1. chalcopyrite AGSe: r²SCAN direction-averaged hole mass m_h (harmonic mean) 0.223 m_0
2. O12Pb2SnSr2Ti2Zr (No. 107), -2% biaxial strain in the (110) plane: GGA-PBEsol volume per atom 13 Å³ per atom
3. MgCu2 (I4/mmm): GGA-PBE formation enthalpy -0.1 eV per atom [experiment: MgCu2 (Fd-3m): formation enthalpy = -34.79 kJ/mol (powder, solution calorimetry in liquid aluminium)]
4. magnesium zinc oxide Mg3ZnO4 (No. 123): r²SCAN (remark: doubtful: it includes the strain energy of another functional's geometry) energy difference ΔE with respect to the R-3m phase -0.82 meV per atom
5. Br2IRb (No. 123): GGA-PBE formation enthalpy -0.9 eV per atom
6. Zr5C2N3 (R-3m), -2.25% biaxial strain in the (0001) plane: GGA-PBEsol density of states N(E) averaged over approximately E_F ± 0.2 eV 0.258 states/eV per atom
7. 2H-CuInO2 (P63/mmc), -3.6% biaxial strain in the (0001) plane, other dimensions held: LDA lowest optical phonon frequency at Γ (imaginary shown as negative) 24.80 cm^-1
8. CNTaZr (No. 123): PET-MAD-S 1.6 (machine-learned potential) bulk elastic modulus 229 GPa
9. CdS6Te2Zn7 (No. 156), +1.5% biaxial strain in the (11-20) plane: GGA-PBEsol out-of-plane strain normal to (11-20) -1.262 %
10. lead tin oxide PbSnO2 (No. 99), +3.6% biaxial strain in the (001) plane: rev-vdW-DF2 lowest optical phonon frequency at Γ (imaginary shown as negative) 92.13 cm^-1
11. cesium ruthenium oxide CsRu2O6 (No. 227): TPSS density of states N(E) averaged over approximately E_F ± 0.4 eV 0.742 states/eV per atom
12. ZrTi2Zn2Sn2 intermetallic (No. 69), -3% biaxial strain in the (010) plane: LDA strain energy E_s 29.77 meV per atom, average in-plane stress (σ_xx + σ_yy)/2 (tensile > 0) -9.667 GPa
13. BrIKRb (No. 123), +3.6% biaxial strain in the (001) plane: PBE+D3 direction-averaged hole mass m_h (harmonic mean) 1.604 m_0
14. Al4As3P (No. 160): r²SCAN (remark: doubtful: it includes the strain energy of another functional's geometry) formation enthalpy -0.7 eV per atom
15. YScO3 (yttrium scandate) (No. 167): GGA-PBEsol energy difference ΔE with respect to the R-3 phase 51.07 meV per atom
16. lanthanum iron aluminum oxide La2FeAlO6 (No. 123): RPBE magnetic moment per atom 0.4 μB/atom
17. tungsten titanium oxide WTi3O8 (No. 21): SevenNet-l3i5 (machine-learned potential) lowest optical phonon frequency at Γ (imaginary shown as negative) 73.05 cm^-1
18. potassium lanthanum titanium oxide KLaTi2O6 (No. 25): r²SCAN electron band mass 0.66 m_0
19. scandium indium nitride ScInN2 (No. 166): PBE0 theoretical E_g (direct) 4.445 eV
20. cobalt zinc oxide CoZnO2 (No. 187): MACE-MPA-0 (machine-learned potential) (remark: without LO-TO splitting) highest phonon wavenumber at q = 0 (without LO–TO splitting) 401 cm^-1
21. GeO2 (germania) (No. 20), +2% biaxial strain in the (001) plane: GGA-PBEsol volume per atom 17 Å³ per atom [experiment: unstrained GeO2 (P42/mnm): volume = 9.21 Å³/atom (diffraction)]
22. MgAl3 intermetallic (No. 65): GGA-PBEsol (remark: without LO-TO splitting) highest phonon wavenumber at q = 0 (without LO–TO splitting) 328 cm^-1
23. Al5PAs4 (Cm): r2SCAN+D4 direction-averaged hole mass m_h (harmonic mean) 0.290 m_0
24. Pb2ZrTiO6 (PZT 50/50) (No. 160): MACE-MPA-0 (machine-learned potential) volume per atom 14 Å³ per atom
25. Si4C3Ge (P3m1), at 3 GPa: GFN1-xTB (tight binding) density of states N(E) averaged over approximately E_F ± 0.2 eV 0.203 states/eV per atom
26. C2Ge2Si3Ta (No. 35): GGA-PBE theoretical VBM–CBM gap 0.0 eV
27. Ge2CO2 (I-4m2), -0.5% biaxial strain in the (001) plane: SevenNet-l3i5+D3(BJ) (machine-learned potential) (remark: doubtful: it relaxed to a cell whose proportions differ from the given one's by over 8%) volume per atom 13 Å³ per atom
28. hafnium cobalt silicide HfCoSi2 (No. 51): GGA-PBE volume per atom 15 Å³ per atom
29. lead cadmium selenide Pb3CdSe4 (No. 12), -1.5% biaxial strain in the (100) plane: r²SCAN longest Se–X distance (X = first-shell neighbor) 3.141 Å, out-of-plane strain normal to (100) 1.611 %
30. magnesium beryllium oxide MgBeO2 (No. 156): LDA electron band mass 0.43 m_0
31. D022 tantalum trialuminide (No. 139): r2SCAN+rVV10 volume per atom 16 Å³ per atom [experiment: volume = 15.75 Å³/atom (293 K, diffraction)]
32. β-silicon nitride, started as P63: r²SCAN lowest optical phonon frequency at Γ (imaginary shown as negative) 185.2 cm^-1, ε_∞ (isotropic average) 4.004 [experiment: electronic permittivity = 4]